Calculated properties

WC run on Al2Ga2As3P (Pm) finished: cell volume per atom = 23 Å^3/atom
r²SCAN run on Pt2Si3 (P6_3/mmc) finished: cell volume per atom = 16 Å^3/atom
r²SCAN run on Cu2BaO2 (I4_1/amd) finished: cell volume per atom = 16 Å^3/atom [expt.: volume 16.48 Å³/atom (diffraction)]
GGA-PBEsol run on Al2AgTlF8 (I4/mmm) finished: cell volume per atom = 13 Å^3/atom
SevenNet-0 (machine-learned potential) run on PbSi2Ge3 (Imm2) finished: cell volume per atom = 26 Å^3/atom
GGA-PBE run on In2Ag2SeS3 (C2) finished: cell volume per atom = 26 Å^3/atom
LDA run on rock-salt VO (Fm-3m) finished: cell volume per atom = 9 Å^3/atom [expt.: volume 8.74 Å³/atom (diffraction)]
GGA-PBEsol run on Co3FeMn4V4Ti4 (I4mm) finished: cell volume per atom = 12 Å^3/atom